DFT results

| Formula | Symmetry | System | observed | Method | Remark | Result |
|---|---|---|---|---|---|---|
| tetragonal LaCaC<sub>12</sub> | P4/mmm, no. 123 | - | - | rev-vdW-DF2 | - | cell volume per atom 14 Å3/atom |
| tetragonal Zr<sub>2</sub>CS<sub>2</sub> | I4/mmm, no. 139 | on the lattice of Ti2CS2 | - | DFT-LDA | doubtful | electronic density of states near the Fermi level (within about 0.2 eV) 0.104 states/eV per atom |
| alpha-iron disilicide | - | - | volume 12.47 Å³/atom (diffraction) | PET-OMat-S (machine-learned potential) | - | cell volume per atom 13 Å3/atom |
| monoclinic SnTl<sub>2</sub>Te<sub>3</sub> | C2/m, no. 12 | +1.2% biaxial strain in the (001) plane | - | HSE06@PBE | - | theoretical smallest direct gap 0.434 eV |
| tetragonal AlNbO<sub>4</sub> (aluminum niobate) | P-4m2, no. 115 | on the lattice of ScNbO4 | - | HSE06 hybrid DFT | - | theoretical band gap 3.0 eV |
| monoclinic LuLa<sub>3</sub>O<sub>6</sub> | Cm, no. 8 | - | - | DFT (PBE) | doubtful: it includes the strain energy of another functional's geometry | formation energy from the elements -3.5 eV atom⁻¹ |
| high cristobalite (silica) | - | +1% biaxial strain in the (110) plane | unstrained SiO2 (P42/mnm): optical gap 8.75 eV (single crystal, 290 K, optical absorption threshold) | HSE06 hybrid DFT | - | theoretical smallest direct gap 7.019 eV |
| CsTlF2 | P4/mmm | - | - | PET-OMat-S (machine-learned potential) | - | cell volume per atom 26 Å3/atom |
| orthorhombic Pb<sub>2</sub>ZrO<sub>6</sub> | C222, no. 21 | - | - | DFT (PBE) | doubtful | harmonic average of the effective mass of holes over crystal directions 7.090 m_0 |
| Al3As2Sb | P3m1 | - | - | PET-OMat-S (machine-learned potential) | - | polycrystalline shear modulus in the Voigt-Reuss-Hill approximation 33.96 GPa; E<sub>VRH</sub> 85.47 GPa; C<sub>11</sub> 107.8 GPa; C<sub>12</sub> 35.32 GPa; C<sub>13</sub> 30.47 GPa; C<sub>33</sub> 122.8 GPa |
| cubic TiTa<sub>3</sub>B<sub>4</sub> | Pm-3m, no. 221 | - | - | PET-OMat-S (machine-learned potential) | - | polycrystalline shear modulus in the Voigt-Reuss-Hill approximation 126.1 GPa; E<sub>VRH</sub> 319.0 GPa; C<sub>11</sub> 496.2 GPa; C<sub>12</sub> 91.77 GPa; C<sub>44</sub> 90.99 GPa; ν (Hill average) 0.265 |
| trigonal LaScO<sub>3</sub> (lanthanum scandate) | P3m1, no. 156 | - | - | DFT (PBEsol) | - | harmonic average of the effective mass of holes over crystal directions 2.012 m_0 |
| monoclinic In<sub>3</sub>BN<sub>4</sub> | Pm, no. 6 | - | - | DFT (PBEsol) | doubtful: the gap is so narrow that the bands may be inverted | harmonic average of the effective mass of holes over crystal directions 0.102 m_0 |
| tetragonal Ga<sub>2</sub>Ca<sub>3</sub>O<sub>5</sub>Cl<sub>2</sub> | I4/mmm, no. 139 | +2% uniaxial strain along [110], other dimensions held | - | PBE+D3(BJ) | - | mean nearest-neighbour distance 2.226 Å; shortest center-to-vertex distance in the Ca coordination polyhedron 2.411 Å; first-shell Ca bond distance (max.) 2.899 Å |
| ZnCl2 | R-3m | on the lattice of MnCl2 | - | mBJ | doubtful | harmonic average of the effective mass of holes over crystal directions 2.198 m_0 |
| Ru4Ge3Si | R3 | - | - | DFT (PBE) | - | cell volume per atom 14 Å3/atom |
| hexagonal ZnNaP | P6<sub>3</sub>mc, no. 186 | - | - | DFT (PBEsol) | - | theoretical smallest direct gap 0.631 eV |
| hexagonal SnAlTa<sub>6</sub>C<sub>4</sub> | P-6m2, no. 187 | - | - | DFT (PBEsol) | - | formation energy from the elements -0.6 eV atom⁻¹ |
| TiSi2-type Al<sub>2</sub>Ru | - | +2% uniaxial strain along [100], other dimensions held | - | r2SCAN meta-GGA | - | elastic strain energy 5.911 meV/atom; uniaxial stress (tension positive) 6.944 GPa |
| cubic ordered MgHf<sub>0.5</sub>Ti<sub>0.5</sub>O<sub>3</sub> | Fm-3m, no. 225 | - | - | DFT-LDA | - | cell volume per atom 12 Å3/atom |
| tetragonal NbHfBa<sub>2</sub>O<sub>6</sub> | P4/mmm, no. 123 | - | - | DFT (PBEsol) | - | DOS at the Fermi level 0.235 states/eV per atom |
| tetragonal Bi<sub>2</sub>O<sub>2</sub>Se (bismuth oxyselenide) | I4/mmm, no. 139 | - | formation enthalpy -437.7 kJ/mol, or -0.9072 eV/atom (298 K, temperature dependence of measured decomposition pressure) | r2SCAN meta-GGA | doubtful: it includes the strain energy of another functional's geometry | formation energy from the elements -1.0 eV atom⁻¹ |
| tetragonal Al<sub>2</sub>FeMn | P4/mmm, no. 123 | -1.5% uniaxial strain along [100] | unstrained Al2FeMn (alloy, Pm-3m): saturation moment per atom 0.44 μB (2 K, SQUID) | DFT (PBE) | - | net spin moment 0.6 μB/atom |
| Sb4Se3Te3 | - | sheet, +1.5% biaxial strain in its plane | - | r2SCAN meta-GGA | doubtful | E<sub>vac</sub> − E<sub>CBM</sub> 4.4 eV |
| rhombohedral ordered Mg<sub>0.2</sub>Zn<sub>0.8</sub>O | R3m, no. 160 | - | - | r2SCAN meta-GGA | doubtful: it includes the strain energy of another functional's geometry | formation energy from the elements -1.9 eV atom⁻¹ |
| WTe<sub>2</sub> (tungsten ditelluride) | - | 2D sheet, -1.5% uniaxial strain along a shortest lattice vector | - | DFT (PBE) | - | E<sub>vac</sub> − E<sub>CBM</sub> 3.5 eV |
| spinel zinc thiochromite | Fd-3m, no. 227 | - | - | PET-OMat-S (machine-learned potential) | - | minimum optical phonon frequency ω<sub>min</sub> at the Γ point (imaginary modes negative) 114.7 1/cm |
| tetragonal BiRb | P4/mmm, no. 123 | - | - | DFT (PBEsol) | - | D<sub>calc</sub> 6.933 g cm⁻³; mean nearest-neighbour distance 3.496 Å; lattice parameter a 3.496 Å; unit-cell parameter c 5.770 Å; ⟨d<sub>NN</sub>⟩ (Rb site, 12-fold coordination) 3.698 Å |
| H4FeO2Cl2 | C2/m | +1.5% biaxial strain in the (010) plane | - | DFT (PBE) | - | largest on-site spin moment 3.691 Bohr magnetons |
| trigonal Sr<sub>3</sub>Ga<sub>3</sub>Si<sub>2</sub>TaO<sub>14</sub> | P321, no. 150 | - | - | r2SCAN meta-GGA | - | formation energy from the elements -2.9 eV atom⁻¹ |
| HfVO4 | R-3m | - | - | SevenNet-0 (machine-learned potential) | - | polycrystalline shear modulus in the Voigt-Reuss-Hill approximation 82.38 GPa; E<sub>VRH</sub> 223.2 GPa; C<sub>11</sub> 361.9 GPa; C<sub>12</sub> 198.3 GPa; C<sub>13</sub> 207.5 GPa; C<sub>33</sub> 350.3 GPa |
| Hf4CrN5 | I4/m | - | - | DFT-LDA | - | electronic density of states near the Fermi level (within about 0.2 eV) 0.458 states/eV per atom; spin polarization P close to the Fermi level 17.95 %; largest on-site spin moment 2.105 Bohr magnetons |